Computed values

compound, symmetry, case, functional, calculated band gap [eV], lab value
triclinic C4Br4S3, P-1, +1.5% biaxial strain in the (010) plane, HSE06+D3, 2.73, -
orthorhombic Na2FeC5N6H4O3, Pnnm, -, HSE06, 4.03, "optical gap 2.5 eV (single crystal, along c, 100 K, polarized absorption)"
trigonal ordered Mg0.5Cd0.5S, P3m1, on the lattice of MgZnS2, HSEsol, 3.33, -
cubic Ag2HfSeO6, Fm-3m, -, r2SCANh, 2.92, -
tetragonal Co4Au5, I4/mmm, spins ferromagnetic, PBEsol, 0.00, -
monoclinic SrCuCrS3, P2_1/m, spins up-down-up-down, PBEsol, 0.30, -
trigonal Rh4NiCu5, P3m1, -0.5% biaxial strain in the (0001) plane, HSE06, 0.00, -
trigonal RbCrSe2O8, P-3, spins up-up-down, HSE06, 4.71, -
rhombohedral CsZnCdBO3Cl2, R3, -, mBJ, 5.43, -
tetragonal SnHgSeTe, I-4m2, -, WC, 0.00, -
Sc4RuCo, I422, at 2 GPa, AM05, 0.00, -
Ag3InAl2Se6, I-4, at 2 GPa, TASK, 2.08, -